Simulation summary

Li4OI2 (I4/mmm); LDA; electron effective mass: 0.69 m_0
Hg2ZnSe2Te (I-4m2); Stillinger-Weber (force field) (remark: without LO-TO splitting); highest optical phonon frequency at Γ: 301 cm^-1
CGe2Si7 (R3m); r2SCAN; enthalpy of formation: 0.2 eV/atom
PtAg8 (I4/mmm); HSE06; electronic density of states near the Fermi level (within about 0.2 eV): 0.219 states/eV per atom
ordered In0.75Al0.25As0.25P0.75 (Pmm2); PBEsol; max. Γ phonon freq. (computed cell): 401.0 cm^-1; In3AlP4–In3AlAs4 mixing energy (Pmm2 endmembers as reference): 4.321 meV atom⁻¹
Ti6Mn3Al2Tl (Cmmm), on the lattice of Ti6Mn3TlIn2; HSE06; calculated band gap: 0.0 eV
YScF6 (Fm-3m); PBEsol (remark: doubtful); hole effective mass (harmonic mean over directions): 3.933 m_0
SrZnInGa2 (Imm2); WC; electronic density of states near the Fermi level (within about 0.2 eV): 0.283 states/eV per atom
HfSe2 (Pbca); PBEsol (remark: doubtful); static dielectric constant: 29 [observed: HfSe2 (CdI2 type, P-3m1): static permittivity = 38.2 (in the basal plane, 298 K, from oscillator fit to reflectance, infrared reflectance)]
Al4InP3Se3 (Pmm2); GW (G0W0 from HSE06) (remark: doubtful: the step to a band edge, which was taken from another method's bands, may not hold here); calculated band gap: 2.3 eV
MnAg2SnTe4 (I-42m); PBEsol; calculated band gap: 0.0 eV
Ca3Ga2As4 (C2/c), on the lattice of Ca3Ga2P4; PBEsol (remark: doubtful); static dielectric constant: 20
NiAs-type CrSe (P63/mmc); MACE-MPA-0 (machine-learned potential) (remark: not the ground state); volume: 19 Å³ per atom [observed: volume = 17.97 Å³/atom (diffraction)]
KLa2NbO6 (C2/m), (001) biaxial strain, ε = +1%; PET-MAD-S 1.6 (machine-learned potential) (remark: without LO-TO splitting); highest optical phonon frequency at Γ: 759 cm^-1
Al3As2N (Cmc21); PET-OMat-S+D3(BJ) (machine-learned potential); B0: 102 GPa
ordered Cs0.5Rb0.5CdP (P4mm), lattice parameters set to CsRbCd2As2 values; GW (G0W0 from PBEsol); calculated lowest direct band-gap energy E_dir: 0.924 eV
C2N2 (Pbca), pressurized to 2 GPa; rVV10 (remark: without LO-TO splitting); highest optical phonon frequency at Γ: 2324 cm^-1 [observed: C2N2 (Pbca) at ambient pressure: highest zone-centre phonon = 2340 cm⁻¹ (20 K, Raman spectroscopy)]
Cr2AlB (P63/mmc); PBEsol+DMFT; largest long-lived d-shell local moment in the paramagnetic state: 0.321 Bohr magnetons; maximum instantaneous local moment of a d shell: 1.926 Bohr magnetons; effective mass enhancement: 1.333
RbAu3Si (R3m); optB88-vdW (remark: without LO-TO splitting); highest optical phonon frequency at Γ: 315 cm^-1
Ga4AlN2P3 (R3m); PET-MAD-S 1.6 (machine-learned potential); volume: 17 Å³ per atom
SrSnO3 (R-3); r2SCAN; lowest q = 0 optical phonon frequency ν_opt (minus sign if imaginary): 133.8 cm^-1; average lattice thermal conductivity at room temperature: 7.064 W m-1 K-1; κL perpendicular to c at room temperature: 7.651 W m-1 K-1; κL along the c axis at room temperature: 5.891 W m-1 K-1; lattice thermal conductivity (κxx + κyy + κzz)/3 at room temperature with one isotope per element: 7.101 W m-1 K-1 [observed: SrSnO3 (Pnma): thermal conductivity = 4.5 W/(m K) (polycrystal, 295 K)]
Mg2CuAlSe4 (I-42m); PBEsol; static dielectric constant: 9
ordered K2PdTe0.5Se1.5 (Cm); PBEsol; G_VRH: 13.49 GPa; Young's modulus E in the Hill approximation: 34.96 GPa; max. Γ phonon freq. (computed cell): 229.0 cm^-1; K2PdSe2–K2PdTe2 mixing energy (Immm endmembers as reference): 9.452 meV atom⁻¹; Poisson's ratio (Voigt–Reuss–Hill average): 0.295; longitudinal sound velocity vl (polycrystalline): 3.255 km s⁻¹
AgC2N3 (Cmcm); rVV10 (remark: doubtful: it relaxed to a cell whose proportions differ from the given one's by over 8%); lowest q = 0 optical phonon frequency ν_opt (minus sign if imaginary): 11.57 cm^-1
GaAl4N5 (R3m); r2SCAN; enthalpy of formation: -1.4 eV/atom
Zn3Ga2Se6 (R3), uniaxial [0001] strain of +1%; HSE06; calculated lowest direct band-gap energy E_dir: 2.257 eV
SrPtP (P63/mmc); r2SCAN; enthalpy of formation: -1.2 eV/atom
ordered In0.25Ga0.75Se0.875S0.125 (P3m1), (0001) biaxial strain, ε = -0.5%; r²SCAN+D3(BJ); relative change in the (0001) interplanar spacing: 0.296 %
Zr3Sb (Pm-3m); HSE06; electronic density of states near the Fermi level (within about 0.2 eV): 1.122 states/eV per atom; ⟨vF⟩: 3.060 10⁵ m/s
Cs2SrF4 (I4/mmm); r²SCAN+D4; lowest q = 0 optical phonon frequency ν_opt (minus sign if imaginary): 35.51 cm^-1; direction-averaged optical dielectric constant: 2.166; isotropically averaged refractive index n(λ → ∞): 1.472; refractive index difference ne − no: 0.014
Ta2V4CN2 (C2); PBEsol; enthalpy of formation: -0.9 eV/atom
SrPbSSe (R3m); PBEsol; density: 6.054 g/cm³; average nearest-neighbor distance: 3.000 angstrom; lattice constant a: 4.280 angstrom; unit-cell edge length c: 21.05 angstrom; average nearest-neighbor distance at the 6-coordinate Sr site: 3.027 angstrom